{"formula": "Ag3RuCl6", "sg": "R-3", "xc": "r2SCAN+rVV10", "volume [Å³/atom]": 21.5}
{"formula": "Nb1 Ru1 Te6 W1", "sg": "No. 4", "xc": "r2SCAN+rVV10", "volume [Å³/atom]": 27.0}
{"formula": "Fe10 Mo2 Tb1", "sg": "No. 71", "xc": "r2SCAN", "volume [Å³/atom]": 13.7}
{"formula": "Nb12 O12 V1", "sg": "No. 229", "xc": "r2SCAN", "volume [Å³/atom]": 12.2}
{"formula": "C2 Cr1 Mg1 N2 Y2", "sg": "No. 194", "xc": "PBEsol", "volume [Å³/atom]": 12.2}
{"formula": "Fe2 Mn1 O4", "sg": "No. 166", "xc": "r2SCAN+U+rVV10", "volume [Å³/atom]": 11.4, "experiment": "Fe2 Mn1 O4 (Fd-3m): volume 10.96 Å³/atom (diffraction)"}
{"formula": "Ag1 Al1 O4 Zn2", "sg": "No. 121", "xc": "r2SCAN", "volume [Å³/atom]": 12.1}
{"formula": "Hf1 S5 Zn3", "sg": "No. 62", "case": "NSP calculation", "xc": "r2SCAN+rVV10", "volume [Å³/atom]": 20.1}
{"formula": "As2 Pd1 S4", "sg": "No. 12", "xc": "r2SCAN+rVV10", "volume [Å³/atom]": 24.0}
{"formula": "As1 S3 Sc1", "sg": "No. 2", "case": "NSP calculation", "xc": "r2SCAN+rVV10", "volume [Å³/atom]": 23.0}
{"formula": "Mg4 O9 W2", "sg": "No. 15", "xc": "r2SCAN+U", "volume [Å³/atom]": 10.7}
{"formula": "O4 Ti1 Tl4", "sg": "No. 11", "xc": "r2SCAN", "volume [Å³/atom]": 22.3}
{"formula": "In1 La1 Ni1 O6 Ru1", "sg": "No. 7", "xc": "r2SCAN+U", "volume [Å³/atom]": 11.7}
{"formula": "Cu2 Ge2 Rh1 Si2 Ti2", "sg": "No. 19", "xc": "r2SCAN", "volume [Å³/atom]": 14.3}
{"formula": "Cd6 Cs1 Te8 Tl3", "sg": "No. 164", "xc": "r2SCAN+rVV10", "volume [Å³/atom]": 34.8}
{"formula": "Y2Mg3P4", "sg": "P2/m", "xc": "r2SCAN", "volume [Å³/atom]": 21.3}